First-principles data

LiNaNbO₆Ta (R3, No. 146) was studied in DFT (PBEsol), where its VRH shear modulus G equals 38.22 GPa, its Hill-averaged Young's modulus equals 99.55 GPa, its single-crystal elastic constant C11 equals 211.6 GPa, its single-crystal elastic constant C12 equals 112.7 GPa, its single-crystal elastic constant C13 equals 23.75 GPa and its single-crystal elastic constant C33 equals 102.4 GPa.
Within WC, diamond cubic Si (Fd-3m) is found to have a VRH shear modulus G of 59.72 GPa, a Hill-averaged Young's modulus of 146.9 GPa, a single-crystal elastic constant C11 of 151.0 GPa, a single-crystal elastic constant C12 of 60.58 GPa, a single-crystal elastic constant C44 of 71.94 GPa and a Poisson's ratio from the Hill-averaged bulk and shear moduli of 0.230. Experimentally, Si (Fd-3m) has a shear modulus of 64 GPa (300 K), a Young's modulus of 165 GPa (single crystal, whisker), a C11 of 165.7 GPa (single crystal, 298 K, adiabatic), a C12 of 64 GPa (single crystal, 300 K), a C44 of 79.5 GPa (diamond cubic, single crystal, 300 K, picosecond acoustics phonon imaging) and a Poisson's ratio of 0.23 (polycrystal).
zinc-blende GaN (F-43m) was studied in DFT (PBEsol), where its VRH shear modulus G equals 106.4 GPa, its Hill-averaged Young's modulus equals 268.5 GPa, its single-crystal elastic constant C11 equals 270.1 GPa, its single-crystal elastic constant C12 equals 146.8 GPa, its single-crystal elastic constant C44 equals 153.3 GPa and its Poisson's ratio from the Hill-averaged bulk and shear moduli equals 0.262. In experiments on it, the C11 is 285 GPa (4.7 K, picosecond acoustics). In experiments on GaN (F-43m), the Young's modulus is 293 GPa (film, Berkovich nanoindentation), the C12 is 149 GPa (film, 515 nm, 295 K, surface Brillouin scattering) and the C44 is 157.7 GPa (film, 515 nm, 295 K, surface Brillouin scattering). In experiments on GaN (P63mc), the Poisson's ratio is 0.183 (298 K). In experiments on GaN (hexagonal, P63mc), the shear modulus is 121 GPa (Voigt average of measured single-crystal stiffnesses).
Within SevenNet-0+D3(BJ) (machine-learned potential), Bi3SbS2Te4 (Cm) is found to have a VRH shear modulus G of 12.94 GPa, a Hill-averaged Young's modulus of 35.21 GPa and a Poisson's ratio from the Hill-averaged bulk and shear moduli of 0.361.
Within SevenNet-0+D3(BJ) (machine-learned potential), Cs₂FH (R3̄m, No. 166) is found to have a VRH shear modulus G of 8.99 GPa, a Hill-averaged Young's modulus of 21.66 GPa, a single-crystal elastic constant C11 of 26.02 GPa, a single-crystal elastic constant C12 of 7.86 GPa, a single-crystal elastic constant C13 of 5.89 GPa and a single-crystal elastic constant C33 of 20.04 GPa.
Within MACE-MPA-0+D3(BJ) (machine-learned potential), InN₂Sc (P3m1, No. 156) is found to have a VRH shear modulus G of 42.86 GPa, a Hill-averaged Young's modulus of 114.5 GPa, a single-crystal elastic constant C11 of 193.6 GPa, a single-crystal elastic constant C12 of 106.3 GPa, a single-crystal elastic constant C13 of 82.03 GPa and a single-crystal elastic constant C33 of 144.0 GPa.
Co₂Fe₃Ni (Cmmm, No. 65) was studied in EAM (force field) (remark: doubtful: it relaxed to a cell whose proportions differ from the given one's by over 8%), where its VRH shear modulus G equals 59.16 GPa and its Hill-averaged Young's modulus equals 158.8 GPa.
Within MACE-MPA-0 (machine-learned potential), Mg3Zn2CdO6 (Pm) is found to have a VRH shear modulus G of 37.37 GPa, a Hill-averaged Young's modulus of 100.6 GPa, a maximum zone-centre vibrational frequency of the computational cell of 560.1 1/cm, an E_mix (ref. MgZnO₂ and MgCdO₂, both Pm) of 5.785 meV/atom, a Poisson's ratio from the Hill-averaged bulk and shear moduli of 0.345 and a longitudinal sound velocity vl (polycrystalline) of 6.002 km/s.